DFT results

PBE run on HfZr2O6 (space group C2) (remark: doubtful) finished: hole mass (harmonic mean over directions) = 2.165 m_e
PBEsol run on Sr2InTaO6 (space group Fm-3m) (remark: doubtful) finished: hole mass (harmonic mean over directions) = 1.257 m_e
PBE run on In3Ga2Al2P7 (space group R3m), +2.4% biaxial strain in the (10-10) plane finished: hole mass (harmonic mean over directions) = 0.223 m_e
r2SCAN+D3(BJ) run on 2H-WS2, -0.75% uniaxial strain parallel to [11-20] finished: hole mass (harmonic mean over directions) = 0.654 m_e, energy relative to the unstrained cell = 0.782 meV/atom, uniaxial stress, positive in tension = -1.877 GPa [observed: WS2 (single layer, P63/mmc): hole mass = 0.39 m_e (monolayer, film, 300 K, parabolic fit of ARPES bands)]
GLLB-SC run on BaSrTi2O6 (space group P4/mmm) (remark: doubtful) finished: hole mass (harmonic mean over directions) = 1.160 m_e
PBE run on Sc2AlGaO6 (space group Cm), +2.4% isotropic strain within the (010) plane (remark: doubtful) finished: hole mass (harmonic mean over directions) = 3.053 m_e
LDA run on Tl3AsSe3 (space group R3m), +2% isotropic strain within the (10-10) plane finished: hole mass (harmonic mean over directions) = 0.427 m_e, energy relative to the unstrained cell = 1.921 meV/atom, mean in-plane stress, positive in tension = 0.693 GPa
rev-vdW-DF2 run on ScAlO3 (space group R3m), under uniaxial strain of +2% in the [11-20] direction, other dimensions fixed finished: hole mass (harmonic mean over directions) = 0.900 m_e, energy relative to the unstrained cell = 3.880 meV/atom, uniaxial stress, positive in tension = 5.822 GPa